First-principles data

| crystal | symmetry | system | lab value | theory | remark | result |
|---|---|---|---|---|---|---|
| barium silicide (BaSi₂) | P6/mmm | W_Si, 1 in 24 | - | r2SCAN meta-GGA | doubtful | substitutional energy 1.7 eV |
| (010) TiCoNi₂Al₂ surface | Cmmm | 6.2 Å film | - | r2SCAN meta-GGA | - | electronic DOS in a window of about ±0.2 eV centered on the Fermi energy 0.588 states/eV per atom |
| Mg2Sc2Au2AgZn | P-4m2 | neutral Mg vacancy, 32-atom cell, from the pure elements | - | HSE06 hybrid DFT | doubtful: it includes the strain energy of another functional's geometry | E_form 1.8 eV |
| Mo₃VSe₅Te₃ | Pm | - | - | PBEsol+DMFT | - | calculated bandgap energy 0.0 eV |
| Ge3S2Se4 | - | sheet | - | HSE06 hybrid DFT | doubtful: the result may owe much to the strain of another method's geometry | E_vac − E_VBM 5.8 eV |
| HfNi6Zn | P-6m2 | - | - | HSE06 hybrid DFT | - | net spin moment 0.2 Bohr magnetons per atom |
| TiPd | - | slab cut parallel to the (100) plane, about 11 Å thick, with Pt for the outermost Pd | - | r2SCAN meta-GGA | - | electronic DOS in a window of about ±0.2 eV centered on the Fermi energy 0.980 states/eV per atom |
| ScNiSn | Pnma | - | - | r2SCAN meta-GGA | - | electronic DOS in a window of about ±0.4 eV centered on the Fermi energy 0.491 states/eV per atom |
| (010) Ti₂Ta₄Nb surface | P1̄ | 6.1 Å film | - | r2SCAN meta-GGA | - | nearest-neighbor distance averaged over all atoms 2.680 angstrom; film thickness (nucleus to nucleus) 4.881 angstrom; shortest nearest-neighbor distance 2.638 angstrom |
| SnSi₁₁ | P31m | neutral Vac_Si (site 5 of 5), 36-atom cell | - | PBE0 | doubtful | total spin moment per cell 2 μB |
| strontium zincate (SrZnO₂) | Pnma | - | a = 5.84, b = 3.35, c = 11.37 Å (diffraction, on the paper's own axes) | r2SCAN meta-GGA | - | lattice parameter a 5.831 angstrom; b-axis length 3.343 angstrom; unit-cell edge length c 11.35 angstrom; crystallographic density Dx 5.555 g/cm³; nearest-neighbor distance averaged over all atoms 2.115 angstrom; avg. distance from Sr to its 7 NNs 2.610 angstrom |
| FeRh₂S₄ | I4₁/amd | Cr_Fe, 1 in 4 | - | DFT (PBEsol) | doubtful | lattice parameter a 6.810 angstrom; unit-cell edge length c 9.650 angstrom; mean dopant–neighbour distance over the 4 closest atoms 2.210 angstrom; lattice volume change on a per-atom basis 4.191 % |